compound & space group & case & method & remark & result & expt. \\
\hline
Ga$_{3}$InO$_{6}$ & Cm & - & MACE-MPA-0+D3(BJ) (machine-learned potential) & - & E$_{form}$ -2.00 eV/atom & - \\
hcp cobalt & - & -2% isotropic strain within the (0001) plane & DFT (PBEsol) & - & strain perpendicular to the (0001) plane 1.134 % & - \\
SnSiGe2 & R3m & +1.6% biaxial strain in the (0001) plane, other dimensions held & LAK & - & near-Fermi-level density of states (DOS, window half-width ≈ 0.2 eV) 0.018 states/eV per atom & - \\
barium calcium titanium oxide BaCaTi2O6 & Fm-3m, #225 & lattice parameters set to BaSrTi2O6 values & DFT (PBEsol) & - & K$_{0}$ 172 GPa & - \\
B20 nickel monosilicide & - & - & DFT-LDA & - & near-Fermi-level density of states (DOS, window half-width ≈ 0.2 eV) 0.352 states/eV per atom & - \\
ZnWO4 & - & sheet, +1% biaxial strain in its plane & DFT-LDA & - & IP 7.94 eV & - \\
HfS$_{3}$SeSn & P3m1 & - & PBE+D3(BJ) & - & E$_{form}$ -1.07 eV/atom & - \\
zinc rhodium oxide & Fd$\bar{3}$m & - & DFT (PBEsol) & - & E$_{form}$ -0.97 eV/atom & - \\
LiMnO$_{4}$Ti & C2/c & - & PBE+U & - & largest local spin magnetic moment μ$_{spin}$ 3.830 μB & - \\
S$_{2}$Sb$_{2}$Te & I4$_{1}$md & - & r2SCAN+D3(BJ) & - & E$_{form}$ -0.11 eV/atom & - \\
O$_{6}$SSr$_{3}$ & - & 2D form & DFT (PBEsol) & doubtful & reciprocal of the direction-averaged inverse hole effective mass 1.427 m_0 & - \\
C54-titanium disilicide & - & - & LAK & - & cell volume per atom 14.1 A^3/atom & volume 14.14 Å³/atom (diffraction) \\
Cu$_{2}$Na$_{2}$O$_{6}$Te & C2/m & - & r2SCAN meta-GGA & doubtful & electron effective mass 5.54 m_0 & - \\
SiC & R-3m & - & DFT (PBE) & - & elastic stiffness coefficient c$_{33}$ 484.0 GPa; elastic stiffness coefficient c$_{44}$ 118.7 GPa; VRH Poisson's ratio 0.174; longitudinal acoustic velocity (polycrystalline average) 11.64 km/s; transverse acoustic velocity v$_{T}$ in polycrystalline form 7.313 km/s; θ$_{D}$ from elastic constants 1074 K & SiC (3C, F-43m): Debye temperature 1200 K (300 K); SiC (phase not stated): Poisson's ratio 0.19 (ceramic, sintered), longitudinal speed of sound 12.18 km/s (ceramic, SiC-B grade, density 3.23 g/cm3), transverse speed of sound 7220 m/s, or 7.22 km/s (ceramic, sintered, high density plate, ultrasound) \\
germanium monoselenide & - & 2D form, uniaxial strain of +2.4% parallel to the shortest primitive vector, no Poisson relaxation & DFT (PBEsol) & - & reciprocal of the direction-averaged inverse hole effective mass 0.151 m_0; strain energy E$_{s}$ 3.613 meV per atom; uniaxial membrane stress (negative in compression) 1.310 N/m & - \\
Ta3CN2 & Pmm2 & - & DFT (PBEsol) & - & unit-cell parameter a 2.913 angstrom; b 9.001 angstrom; lattice constant c 5.254 angstrom; D$_{calc}$ 14.05 g/cm^3; average nearest-neighbor distance 2.087 angstrom; shortest N–neighbor distance in the first coordination shell 2.035 angstrom & - \\